Relaxed structures from a DFT study of Rh on Si's site in ZrSiO4 (I41/amd)

They can include metastable forms and reference structures, such as a clean host or a free molecule. Learned potentials proposed many of the starting structures, and made any amorphous part.

A periodic cell (O168RhSi41Zr42, charge +2, atomic moments summing to 0.9 μB), relaxed in r2SCAN:
252
Lattice="-13.2452 0 5.988 -6.6226 -13.2452 0 3.3113 3.3113 14.9701" pbc="T T T"
O -4.531 -8.269 0.291
Si -3.31 -4.967 0.74
O -6.633 -10.285 1.019
O -6.625 -12.706 1.112
O -10.019 -12.82 1.815
O -3.309 -6.19 1.812
O -3.314 -3.753 1.822
Si -6.623 -4.938 2.243
Zr -3.329 -1.665 2.246
Rh -6.625 -11.383 2.439
O -7.846 -8.228 2.586
O -5.402 -8.23 2.583
O -5.407 -1.653 2.674
O -1.214 -1.627 2.672
O -8.002 -11.979 3.35
O -12.089 -11.584 3.32
O -7.832 -5.004 3.326
O -5.411 -5.003 3.323
Si -6.623 -8.379 3.635
Zr -9.942 -4.975 3.741
Zr -3.304 -4.981 3.737
Si -6.627 -1.666 3.745
Zr -10.089 -11.6 3.758
O -6.623 -9.936 4.176
O -9.907 -9.518 4.159
O -9.913 -7.077 4.163
O -3.336 -7.08 4.159
O -9.936 -2.885 4.173
O -3.308 -2.883 4.163
O -3.342 -0.441 4.177
O -13.249 -9.509 4.812
O -13.243 -7.071 4.811
O -6.621 -2.901 4.805
O -6.629 -0.448 4.82
O -6.622 -7.317 4.853
O 0.001 -0.473 4.86
Si -9.909 -8.297 5.236
Zr -13.244 -4.983 5.23
Zr -6.624 -4.979 5.219
Si -9.936 -1.662 5.241
Si -3.313 -1.67 5.243
Zr -13.292 -11.596 5.251
Zr -6.616 -11.714 5.373
O -17.803 -11.608 5.67
O -15.358 -11.567 5.664
O -11.172 -11.588 5.669
O -8.715 -11.594 5.667
O -11.149 -4.979 5.658
O -8.704 -4.996 5.659
O -4.543 -4.992 5.653
O -2.1 -4.978 5.651
O -15.339 -8.302 6.307
O -11.133 -8.289 6.306
O -8.68 -8.342 6.305
O -4.567 -8.346 6.302
O -8.713 -1.674 6.31
O -4.531 -1.672 6.313
O -2.085 -1.662 6.308
O -11.155 -1.647 6.32
Si -16.574 -11.605 6.736
Si -9.941 -11.594 6.739
Zr -13.239 -8.283 6.725
Si -9.929 -4.981 6.731
Si -3.318 -4.979 6.725
Zr -13.244 -1.701 6.746
Zr -6.622 -1.664 6.736
Zr -6.625 -8.215 6.838
O -6.613 -10.364 7.109
O -6.625 -3.752 7.136
O -13.236 -10.374 7.156
O -13.245 -6.196 7.151
O -6.625 -6.171 7.154
O -13.243 -3.755 7.168
O -6.615 0.433 7.158
O 0.01 0.438 7.214
O -16.629 -10.398 7.828
O -9.933 -10.375 7.807
O -9.92 -6.204 7.799
O -3.328 -6.202 7.791
O -9.936 -3.758 7.801
O -3.315 -3.758 7.797
O -9.865 0.42 7.802
O -3.304 0.429 7.801
Si -13.194 -11.593 8.223
Zr -16.55 -8.274 8.21
Zr -9.949 -8.288 8.237
Zr -3.301 -8.288 8.226
Si -13.244 -4.986 8.231
Si -6.627 -4.943 8.232
Zr -9.916 -1.669 8.231
Zr -3.312 -1.662 8.229
Si -6.607 -11.551 8.253
O -12.031 -8.287 8.65
O -14.469 -8.299 8.652
O -7.841 -8.265 8.679
O -5.41 -8.264 8.679
O -7.835 -1.662 8.654
O -5.4 -1.655 8.653
O -1.213 -1.667 8.654
O -12.031 -1.626 8.658
O -18.494 -11.977 9.347
O -14.408 -11.584 9.306
O -11.99 -11.592 9.302
O -14.466 -4.985 9.299
O -12.025 -4.985 9.3
O -7.847 -4.96 9.297
O -5.407 -4.961 9.294
O -1.209 1.704 9.303
O 1.238 1.702 9.307
Zr -16.402 -11.604 9.748
Si -13.251 -8.293 9.725
Zr -9.938 -4.973 9.728
Zr -3.313 -4.962 9.713
Si -13.244 -1.674 9.738
Si -6.617 -1.651 9.729
Si 0.004 -1.654 9.732
Zr -3.292 1.656 9.729
Si -6.626 -8.269 9.762
O -16.584 -9.52 10.144
O -3.316 -7.054 10.137
O -9.944 -2.876 10.147
O -3.31 -2.869 10.146
O -3.298 -0.43 10.142
O -9.936 -9.496 10.152
O -9.943 -7.061 10.15
O -9.898 -0.44 10.164
O -13.244 -9.51 10.8
O -6.625 -9.492 10.821
O -13.255 -7.073 10.795
O -6.63 -7.045 10.815
O -13.245 -2.897 10.796
O -6.619 -2.868 10.801
O -6.62 -0.427 10.797
O 0.009 -0.423 10.792
Si -16.583 -8.299 11.221
Si -9.943 -8.277 11.225
Si -3.324 -8.274 11.2
Zr -13.246 -4.992 11.219
Zr -6.63 -4.954 11.223
Si -9.929 -1.666 11.232
Si -3.306 -1.647 11.217
Zr -6.572 1.652 11.245
Zr 0.015 1.66 11.242
O -11.159 -4.97 11.648
O -8.721 -4.965 11.644
O -4.537 -4.951 11.63
O -2.091 -4.952 11.63
O -17.764 -11.6 11.663
O -15.31 -11.59 11.658
O -4.506 1.664 11.654
O -2.073 1.663 11.652
O 2.1 1.66 11.661
O -15.36 -8.29 12.29
O -11.163 -8.279 12.297
O -8.723 -8.274 12.297
O -4.542 -8.275 12.279
O -11.156 -1.658 12.298
O -8.711 -1.667 12.303
O -4.527 -1.633 12.289
O -2.086 -1.635 12.29
Zr -13.253 -8.287 12.716
Zr -6.644 -8.272 12.73
Si -9.938 -4.966 12.719
Si -3.313 -4.942 12.692
Zr -6.62 -1.653 12.721
Zr 0.005 -1.655 12.721
Si -9.912 1.647 12.733
Si -3.288 1.676 12.726
Zr -13.241 -1.709 12.752
O -13.251 -6.201 13.14
O -6.624 -6.184 13.142
O -13.247 -3.767 13.142
O -6.636 -3.743 13.139
O -6.607 0.437 13.149
O -13.233 -10.374 13.151
O -6.621 -10.366 13.16
O 0.016 0.44 13.151
O -16.539 -10.377 13.798
O -9.918 -10.354 13.797
O -9.937 -6.184 13.793
O -3.316 -6.157 13.767
O -9.935 -3.748 13.794
O -3.312 -3.709 13.756
O -9.921 0.428 13.8
O -3.301 0.458 13.798
Zr -3.325 -8.266 14.137
Zr -9.948 -8.268 14.214
Si -13.248 -4.987 14.217
Si -6.633 -4.963 14.208
Zr -9.924 -1.663 14.223
Zr -3.308 -1.603 14.197
Si -6.613 1.653 14.227
Si 0.005 1.656 14.228
O -14.471 -8.286 14.635
O -12.035 -8.281 14.641
O -7.849 -8.248 14.644
O -12.023 -1.668 14.644
O -7.836 -1.651 14.645
O -5.396 -1.649 14.64
O -1.218 -1.649 14.637
O -5.402 -8.293 14.654
O -14.47 -4.976 15.282
O -12.03 -4.974 15.289
O -7.842 -4.979 15.295
O -5.404 -4.952 15.265
O -7.834 1.648 15.297
O -1.217 1.644 15.296
O -5.395 1.657 15.298
O 1.225 1.666 15.307
Zr -3.312 -4.821 15.647
Si -13.255 -8.284 15.713
Si -6.634 -8.288 15.717
Zr -9.941 -4.964 15.713
Si -6.616 -1.651 15.714
Zr -9.915 1.65 15.725
Zr -3.31 1.674 15.722
O -16.559 -9.499 16.13
O -9.956 -9.492 16.141
O -9.959 -7.054 16.14
O -9.928 -2.878 16.141
O -3.31 -2.813 16.104
O -9.935 -0.438 16.144
O -3.312 -0.402 16.157
O -13.258 -9.501 16.789
O -13.26 -7.063 16.782
O -6.57 -7.082 16.811
O -13.245 -2.871 16.792
O -6.623 -2.875 16.786
O -6.61 -0.44 16.797
Si -9.991 -8.274 17.203
Zr -13.244 -4.967 17.204
Zr -6.633 -4.958 17.197
Si -9.933 -1.659 17.213
Zr -6.618 1.652 17.22
O -11.153 -4.972 17.633
O -8.711 -4.985 17.639
O -4.536 1.659 17.646
O -8.709 1.657 17.65
O -15.353 -8.279 18.267
O -11.19 -8.282 18.289
O -11.149 -1.657 18.288
O -8.713 -1.663 18.288
Zr -13.264 -8.282 18.701
Si -9.935 -4.978 18.706
Si -9.928 1.653 18.724
O -13.255 -6.193 19.122
O -13.231 -3.747 19.125
O -6.627 2.873 19.143
O -9.929 0.432 19.798
O -9.935 2.87 19.808
Si -13.237 -4.97 20.189
O -12.02 -1.656 20.632

A periodic cell (O168RhSi41Zr42, charge -5), relaxed in r2SCAN with forces of up to 0.12 eV/Å left:
252
Lattice="-13.2452 0 5.988 -6.6226 -13.2452 0 3.3113 3.3113 14.9701" pbc="T T T"
O -4.512 -8.251 0.301
Si -3.324 -4.966 0.737
O -6.5 -10.349 1.049
Rh -6.859 -12.257 1.693
O -10.005 -12.816 1.806
O -3.306 -6.191 1.794
O -3.367 -3.758 1.813
Si -6.614 -5.003 2.229
Zr -3.098 -1.644 2.303
O -0.994 -0.73 2.361
O -5.378 -1.621 2.624
O -7.85 -8.304 2.668
O -5.389 -8.264 2.675
O -12.048 -11.577 3.328
O -7.844 -4.97 3.299
O -5.406 -5.018 3.314
O -1.61 -2.606 3.362
O -7.936 -11.452 3.463
Si -6.621 -8.294 3.726
Zr -9.929 -4.971 3.731
Zr -3.28 -4.881 3.728
Si -6.57 -1.661 3.722
Zr -9.842 -11.606 3.768
O -9.923 -2.877 4.146
O -9.983 -9.481 4.162
O -9.931 -7.046 4.167
O -3.303 -7.016 4.161
O -3.287 -0.479 4.194
O -3.792 -2.943 4.304
O -13.243 -9.481 4.806
O -6.595 -9.465 4.841
O -6.651 -7.057 4.792
O -13.24 -7.038 4.799
O -6.622 -2.878 4.804
O -0.13 -0.53 4.809
O -6.61 -0.445 4.807
Zr -6.634 -11.633 5.062
Zr -13.239 -11.593 5.221
Si -9.944 -8.273 5.23
Zr -6.607 -4.979 5.213
Si -9.906 -1.654 5.219
Zr -13.253 -4.918 5.257
Si -3.395 -1.705 5.251
O -17.712 -11.577 5.577
O -15.312 -11.581 5.676
O -11.184 -11.597 5.699
O -8.728 -11.595 5.745
O -4.552 -5.063 5.692
O -11.145 -4.951 5.651
O -8.709 -4.957 5.654
O -2.097 -4.889 5.654
O -15.321 -8.268 6.287
O -11.158 -8.263 6.311
O -8.73 -8.282 6.308
O -4.516 -8.248 6.314
O -2.151 -1.774 6.306
O -8.7 -1.665 6.291
O -11.121 -1.643 6.284
O -4.563 -1.552 6.384
Si -16.568 -11.585 6.729
Zr -13.25 -8.271 6.727
Zr -6.623 -8.31 6.707
Si -9.929 -4.953 6.726
Si -3.317 -4.967 6.724
Zr -6.65 -1.647 6.743
Zr -13.209 -1.422 6.663
Si -9.96 -11.592 6.758
O -13.21 -6.195 7.138
O -13.307 -3.761 7.132
O -6.618 -3.753 7.148
O -0.006 0.404 7.148
O -13.237 -10.36 7.163
O -6.63 -10.347 7.175
O -6.654 -6.199 7.15
O -6.641 0.435 7.165
O -9.971 -10.365 7.83
O -16.563 -10.35 7.783
O -9.93 -6.18 7.793
O -3.262 -6.182 7.799
O -3.366 -3.755 7.807
O -9.922 -3.74 7.802
O -9.933 0.429 7.788
O -3.329 0.444 7.845
Si -13.262 -11.585 8.232
Zr -16.569 -8.272 8.23
Zr -9.934 -8.276 8.223
Zr -3.308 -8.275 8.224
Si -13.253 -4.966 8.211
Si -6.635 -4.976 8.211
Zr -10.047 -1.634 8.244
Zr -3.329 -1.648 8.229
Si -0.001 1.64 8.184
O -14.459 -8.267 8.649
O -7.852 -8.277 8.646
O -5.401 -8.269 8.649
O -1.242 -1.663 8.646
O -12.02 -8.269 8.66
O -12.089 -1.809 8.659
O -7.884 -1.669 8.653
O -5.431 -1.664 8.678
O -14.458 -11.578 9.313
O -12.023 -11.592 9.295
O -14.436 -5.154 9.307
O -12.016 -4.957 9.276
O -7.852 -4.963 9.289
O -5.413 -4.988 9.281
O -1.215 1.643 9.286
O 1.222 1.643 9.272
O -18.593 -11.625 9.453
Si -13.473 -1.722 9.623
Zr -16.699 -11.579 9.745
Si -13.245 -8.264 9.726
Si -6.628 -8.281 9.709
Zr -9.95 -4.954 9.716
Zr -3.315 -4.967 9.706
Si -6.669 -1.66 9.723
Si -0.013 -1.658 9.699
Zr -3.312 1.657 9.732
O -9.929 -7.055 10.143
O -3.313 -7.052 10.129
O -3.325 -2.872 10.143
O -9.954 -0.456 10.148
O -16.549 -9.462 10.154
O -9.931 -9.492 10.155
O -9.938 -2.894 10.178
O -3.321 -0.434 10.159
O -13.241 -9.492 10.792
O -6.641 -9.509 10.767
O -13.216 -7.065 10.816
O -6.646 -7.055 10.772
O -6.651 -2.881 10.796
O -6.646 -0.444 10.8
O -0.008 -0.44 10.776
O -13.03 -2.883 10.866
Zr -13.272 -11.588 11.194
Si -9.932 -8.271 11.22
Si -3.309 -8.273 11.216
Si -16.552 -8.238 11.213
Zr -6.631 -4.971 11.206
Zr -13.235 -4.911 11.209
Si -9.946 -1.656 11.227
Si -3.321 -1.656 11.221
Zr 0.008 1.654 11.195
O -11.147 -5.005 11.646
O -8.717 -4.962 11.642
O -4.537 -4.936 11.605
O -2.096 -4.935 11.61
O -4.533 1.653 11.642
O -2.091 1.652 11.643
O 2.106 1.656 11.609
O -17.775 -11.588 11.742
O -15.31 -11.591 11.679
O -4.566 -8.28 12.219
O -15.329 -8.26 12.289
O -11.149 -8.274 12.29
O -8.715 -8.271 12.29
O -8.711 -1.658 12.291
O -4.545 -1.654 12.283
O -2.092 -1.654 12.277
O -11.127 -1.614 12.335
Zr -13.258 -1.655 12.644
Zr -13.238 -8.267 12.707
Zr -6.615 -8.276 12.712
Si -9.933 -4.974 12.716
Si -3.318 -4.929 12.685
Zr -6.629 -1.651 12.716
Zr -0.002 -1.652 12.703
Si -3.314 1.645 12.717
Si -9.907 1.658 12.739
O -13.221 -10.363 13.141
O -6.604 -10.386 13.121
O -13.25 -6.184 13.143
O -6.658 -6.159 13.102
O -6.619 -3.739 13.139
O -6.606 0.435 13.143
O 0.01 0.43 13.105
O -13.239 -3.744 13.162
O -3.321 -6.154 13.71
O -3.317 -3.705 13.734
O -16.513 -10.361 13.808
O -9.936 -10.372 13.777
O -9.928 -6.188 13.792
O -9.94 -3.75 13.783
O -9.881 0.443 13.823
O -3.317 0.42 13.778
Zr -9.917 -8.289 14.221
Si -13.244 -4.967 14.213
Si -6.628 -4.966 14.204
Zr -3.313 -1.681 14.234
Zr -9.949 -1.648 14.216
Si 0.006 1.638 14.204
Si -6.592 1.659 14.209
Zr -3.331 -8.259 14.298
O -5.499 -8.189 14.524
O -14.458 -8.274 14.637
O -12.022 -8.264 14.627
O -12.023 -1.662 14.645
O -7.847 -1.665 14.641
O -5.413 -1.653 14.633
O -1.221 -1.653 14.618
O -7.87 -8.291 14.654
O -1.237 1.635 15.224
O -14.464 -4.962 15.281
O -12.023 -4.971 15.286
O -7.855 -4.956 15.268
O -5.417 -4.981 15.273
O -5.375 1.648 15.283
O 1.227 1.592 15.26
O -7.814 1.659 15.277
Si -13.235 -8.273 15.705
Si -6.606 -8.287 15.715
Zr -3.297 -5.127 15.692
Zr -9.928 -4.971 15.714
Si -6.626 -1.667 15.71
Zr -9.92 1.664 15.7
Zr -3.248 1.651 15.729
O -16.554 -9.489 16.115
O -9.959 -9.487 16.13
O -9.943 -7.054 16.142
O -9.936 -2.877 16.134
O -3.319 -2.89 16.116
O -9.929 -0.439 16.141
O -3.302 -0.449 16.145
O -13.217 -9.502 16.759
O -13.23 -7.045 16.763
O -6.647 -7.043 16.76
O -13.252 -2.875 16.768
O -6.622 -2.885 16.779
O -6.62 -0.442 16.776
Si -9.934 -8.277 17.219
Zr -13.245 -4.963 17.203
Zr -6.604 -5.003 17.204
Si -9.932 -1.659 17.211
Zr -6.586 1.66 17.191
O -11.149 -4.955 17.631
O -8.715 -4.951 17.624
O -4.506 1.64 17.637
O -8.694 1.658 17.591
O -15.292 -8.277 18.199
O -11.17 -8.272 18.274
O -11.159 -1.66 18.269
O -8.704 -1.666 18.269
Zr -13.258 -8.274 18.711
Si -9.927 -4.949 18.706
Si -9.912 1.654 18.669
O -13.231 -6.164 19.108
O -13.238 -3.74 19.114
O -6.588 2.864 19.102
O -9.905 0.423 19.704
O -9.904 2.9 19.695
Si -13.235 -4.956 20.194
O -12.043 -1.657 20.612

A periodic cell (O168RhSi41Zr42, charge -4, atomic moments summing to 1 μB), relaxed in r2SCAN with forces of up to 0.10 eV/Å left:
252
Lattice="-13.2452 0 5.988 -6.6226 -13.2452 0 3.3113 3.3113 14.9701" pbc="T T T"
O -4.521 -8.284 0.338
Si -3.308 -4.93 0.767
O -6.454 -12.919 1.003
O -6.763 -10.339 1.101
O -3.314 -6.173 1.823
O -3.271 -3.73 1.856
O -9.006 -12.553 2.143
Si -6.632 -4.978 2.239
Zr -3.3 -1.459 2.173
Rh -7.239 -11.883 2.749
O -7.867 -8.279 2.703
O -5.403 -8.294 2.698
O -5.404 -1.719 2.669
O -1.211 -1.7 2.664
O -12.043 -11.647 3.339
O -7.844 -4.973 3.328
O -5.411 -4.954 3.318
O -5.376 -11.513 3.479
Zr -9.931 -4.984 3.737
Zr -3.31 -4.912 3.725
Si -6.61 -1.676 3.746
Zr -9.814 -11.545 3.803
Si -6.633 -8.284 3.754
O -9.926 -9.466 4.188
O -9.948 -7.039 4.187
O -3.313 -7.028 4.185
O -9.912 -2.889 4.161
O -3.319 -2.887 4.211
O -3.375 -0.422 4.185
O -13.236 -9.496 4.825
O -13.239 -7.06 4.827
O -6.618 -7.038 4.811
O -6.621 -2.884 4.833
O -6.612 -0.457 4.825
O 0.005 -0.478 4.842
O -6.624 -9.44 4.893
Zr -13.23 -11.603 5.235
Zr -6.557 -11.561 5.221
Zr -6.62 -4.972 5.238
Si -9.923 -1.673 5.237
Si -3.331 -1.651 5.237
Si -9.933 -8.249 5.256
Zr -13.251 -4.96 5.26
O -15.323 -11.598 5.697
O -11.159 -11.57 5.715
O -8.695 -11.567 5.69
O -17.745 -11.541 5.651
O -11.15 -4.965 5.671
O -8.709 -4.965 5.677
O -4.538 -4.967 5.681
O -2.088 -4.968 5.68
O -15.328 -8.27 6.318
O -11.153 -8.276 6.33
O -4.515 -8.261 6.344
O -8.72 -8.247 6.336
O -11.132 -1.712 6.306
O -8.704 -1.655 6.31
O -4.536 -1.655 6.337
O -2.108 -1.637 6.317
Zr -13.249 -8.288 6.749
Si -9.932 -4.959 6.743
Si -3.312 -4.966 6.741
Zr -6.628 -1.654 6.745
Zr -13.247 -1.584 6.689
Si -16.564 -11.575 6.757
Si -9.921 -11.58 6.753
Zr -6.618 -8.281 6.753
O -13.236 -3.775 7.147
O -13.252 -10.368 7.176
O -6.628 -10.339 7.224
O -13.24 -6.209 7.178
O -6.622 -6.185 7.171
O -6.628 -3.745 7.176
O -6.62 0.43 7.173
O -0.002 0.416 7.199
O -9.912 -10.363 7.832
O -16.545 -10.35 7.822
O -9.94 -6.181 7.816
O -3.309 -6.181 7.823
O -9.919 -3.747 7.822
O -3.311 -3.747 7.814
O -9.955 0.437 7.813
O -3.298 0.442 7.824
Si -13.262 -11.593 8.245
Zr -9.931 -8.273 8.247
Si -13.241 -4.97 8.231
Si -6.625 -4.967 8.241
Zr -3.318 -1.653 8.236
Zr -9.955 -1.633 8.236
Si 0.005 1.652 8.24
Zr -16.576 -8.271 8.253
Zr -3.308 -8.275 8.272
O -14.466 -8.27 8.671
O -12.025 -8.288 8.674
O -7.845 -8.266 8.683
O -5.401 -8.271 8.683
O -11.998 -1.693 8.681
O -7.847 -1.656 8.665
O -5.406 -1.664 8.672
O -1.227 -1.679 8.658
O -14.465 -11.595 9.324
O -12.02 -11.591 9.301
O -14.45 -4.984 9.32
O -12.02 -4.971 9.307
O -7.844 -4.975 9.313
O -5.402 -4.966 9.306
O -1.214 1.644 9.321
O 1.233 1.648 9.304
Si -13.248 -8.279 9.742
Zr -9.936 -4.959 9.735
Zr -3.31 -4.973 9.74
Si -13.243 -1.669 9.719
Si -6.631 -1.661 9.738
Si -0.004 -1.673 9.724
Zr -3.31 1.655 9.743
Zr -16.68 -11.57 9.755
Si -6.623 -8.282 9.757
O -16.536 -9.467 10.183
O -9.932 -9.497 10.161
O -9.95 -7.058 10.161
O -3.318 -7.061 10.181
O -9.921 -2.881 10.177
O -3.301 -2.877 10.156
O -9.93 -0.439 10.17
O -3.326 -0.442 10.16
O -13.246 -9.496 10.816
O -6.625 -9.512 10.81
O -13.236 -7.059 10.813
O -6.627 -7.052 10.808
O -13.244 -2.892 10.805
O -6.638 -2.883 10.805
O -0.006 -0.452 10.782
O -6.616 -0.443 10.811
Si -9.938 -8.28 11.234
Si -16.548 -8.247 11.247
Zr -13.252 -4.964 11.229
Zr -6.615 -4.98 11.238
Si -9.93 -1.651 11.238
Si -3.31 -1.662 11.235
Zr 0.008 1.649 11.225
Zr -6.633 1.653 11.217
Si -3.322 -8.277 11.282
O -2.085 -4.952 11.642
O -4.521 -4.942 11.635
O -4.531 1.689 11.649
O -15.288 -11.584 11.7
O -11.157 -4.962 11.654
O -8.72 -4.978 11.663
O -2.1 1.599 11.65
O -17.727 -11.578 11.752
O -15.327 -8.253 12.322
O -11.153 -8.287 12.306
O -8.715 -8.276 12.284
O -4.558 -8.273 12.32
O -11.145 -1.655 12.317
O -8.71 -1.652 12.312
O -4.537 -1.682 12.29
O -2.087 -1.651 12.299
Zr -13.233 -8.282 12.746
Si -9.943 -4.968 12.731
Si -3.306 -4.96 12.722
Zr -6.614 -1.66 12.732
Zr 0.003 -1.665 12.724
Zr -13.252 -1.642 12.711
Si -3.316 1.635 12.73
Zr -6.625 -8.287 12.799
Si -9.871 1.661 12.771
O -6.737 -10.425 13.15
O -6.585 -6.161 13.12
O 0.112 0.406 13.077
O -13.216 -10.371 13.168
O -13.243 -6.182 13.153
O -13.244 -3.745 13.155
O -6.635 -3.745 13.155
O -6.596 0.428 13.159
O -16.5 -10.362 13.843
O -9.866 -10.387 13.803
O -9.973 -6.182 13.803
O -3.302 -6.191 13.753
O -9.938 -3.745 13.796
O -3.312 -3.735 13.776
O -9.882 0.435 13.836
O -3.401 0.402 13.769
Zr -9.884 -8.276 14.237
Si -13.243 -4.965 14.225
Si -6.633 -4.975 14.222
Zr -9.934 -1.66 14.235
Si -6.58 1.647 14.232
Si -0.041 1.578 14.202
Zr -3.311 -1.68 14.251
Zr -3.354 -8.298 14.394
O -12.036 -8.248 14.635
O -7.852 -8.067 14.582
O -12.025 -1.678 14.649
O -5.415 -1.688 14.643
O -1.208 -1.659 14.646
O -5.496 -8.415 14.652
O -14.466 -8.277 14.669
O -7.846 -1.67 14.658
O -1.273 1.185 15.159
O -14.464 -4.973 15.293
O -12.028 -4.963 15.302
O -7.869 -4.967 15.273
O -5.435 -4.976 15.307
O -7.808 1.647 15.298
O -5.367 1.644 15.306
O 1.184 1.685 15.262
Si -13.232 -8.279 15.73
Zr -3.325 -5.108 15.719
Zr -9.931 -4.986 15.727
Si -6.622 -1.69 15.729
Zr -9.914 1.657 15.734
Zr -3.223 1.672 15.72
Si -6.692 -8.498 15.817
O -7.564 -9.881 16.117
O -10.121 -9.48 16.14
O -9.931 -2.89 16.146
O -3.312 -2.883 16.147
O -3.357 -0.442 16.143
O -16.562 -9.493 16.176
O -9.935 -7.055 16.174
O -9.937 -0.454 16.152
O -13.233 -9.503 16.793
O -13.235 -7.056 16.797
O -6.779 -7.12 16.795
O -13.249 -2.89 16.789
O -6.636 -2.907 16.799
O -6.615 -0.459 16.789
Si -9.951 -8.294 17.236
Zr -6.622 -5.058 17.201
Zr -13.241 -4.979 17.227
Si -9.935 -1.675 17.223
Zr -6.589 1.648 17.208
O -8.714 -4.96 17.647
O -11.141 1.63 17.602
O -8.698 1.609 17.616
O -11.15 -4.962 17.653
O -4.526 1.644 17.662
O -15.315 -8.276 18.285
O -11.168 -8.255 18.321
O -11.158 -1.694 18.286
O -8.714 -1.669 18.29
Zr -13.272 -8.283 18.745
Si -9.927 -4.965 18.723
Si -9.927 1.627 18.683
O -13.23 -6.177 19.139
O -13.246 -3.753 19.144
O -6.622 2.86 19.139
O -9.938 0.402 19.746
O -9.939 2.859 19.695
Si -13.243 -4.968 20.224
O -12.028 -1.655 20.638

A periodic cell (O64RhSi15Zr16, charge +3), relaxed in HSE06 with forces of up to 0.26 eV/Å left:
96
Lattice="6.6226 -6.6226 5.988 6.6226 6.6226 5.988 -6.6226 -6.6226 5.988" pbc="T T T"
O -1.202 -1.565 2.667
O 1.204 -1.564 2.668
O 1.401 1.294 3.285
Si 0 -1.65 3.76
Zr 3.48 1.666 3.767
O 3.291 -2.861 4.163
O 3.318 -0.417 4.177
O 0 -2.891 4.798
O -0.001 -0.452 4.874
Zr 0.001 -4.971 5.218
Si 3.302 -1.647 5.245
O -4.546 -4.975 5.683
O -2.09 -4.952 5.66
O 2.09 -4.952 5.659
O 4.546 -4.979 5.684
O 2.09 1.664 5.667
O 4.543 1.677 5.68
O 2.087 -1.656 6.33
O 4.527 -1.635 6.306
Si -3.304 -4.971 6.74
Si 3.304 -4.972 6.74
Zr 6.622 -1.492 6.712
Zr 6.623 4.934 6.74
Zr 0.001 -1.681 6.781
Si 3.311 1.667 6.751
O 0.001 -6.153 7.148
O 6.628 -6.062 7.121
O 0.001 -3.742 7.129
O 6.615 -3.685 7.08
O 6.623 0.516 7.138
O 6.623 2.916 7.211
O -3.225 -6.192 7.807
O 3.221 -6.192 7.808
O -3.358 -3.77 7.841
O 3.358 -3.77 7.84
O 3.299 0.45 7.823
O 3.341 2.877 7.828
Zr -3.306 -8.281 8.242
Zr 3.307 -8.282 8.241
Si 0.001 -4.931 8.21
Zr 3.307 -1.641 8.233
Si 6.623 1.68 8.263
Rh 6.626 -4.816 8.437
O 5.404 -1.608 8.583
O 7.841 -1.613 8.582
O -1.212 -8.238 8.688
O 1.213 -8.237 8.689
O -1.213 -1.661 8.675
O 1.214 -1.661 8.675
O 5.223 -5.33 9.264
O -1.18 -4.923 9.314
O 1.181 -4.923 9.316
O 5.418 1.617 9.34
O 7.828 1.617 9.339
Si 6.622 -1.795 9.627
Zr 3.322 1.656 9.739
Zr 9.923 1.655 9.741
Si 0 -8.229 9.767
Zr 3.145 -4.956 9.753
Si 0 -1.629 9.752
O 6.621 -3.388 10.102
O 3.332 -9.482 10.151
O 3.307 -7.04 10.165
O 3.328 -2.877 10.158
O 9.918 -2.877 10.159
O 3.328 -0.438 10.165
O 9.916 -0.439 10.165
O 0.001 -9.437 10.842
O 0 -6.987 10.807
O 0 -2.846 10.84
O 0 -0.41 10.831
O 6.624 -0.759 10.864
Zr 0 -11.545 11.135
Si 3.322 -8.269 11.233
Si 3.33 -1.658 11.241
Si 9.916 -1.658 11.242
Zr 0.001 -4.909 11.261
Zr 6.623 -5.087 11.416
O 4.533 -4.958 11.654
O 2.081 -4.946 11.668
O 2.096 -8.256 12.294
O 4.536 -8.28 12.319
O 4.555 -1.72 12.318
O 8.691 -1.721 12.318
O 2.104 -1.634 12.318
O 11.143 -1.633 12.318
Si 3.314 -4.956 12.738
Zr 6.623 -1.577 12.843
O 6.623 -3.724 13.095
O 6.622 -6.168 13.223
O 3.325 -6.172 13.81
O 3.283 -3.745 13.816
Zr 3.316 -8.263 14.221
Si 6.623 -4.901 14.238
O 5.405 -4.887 15.297
O 7.841 -4.888 15.297
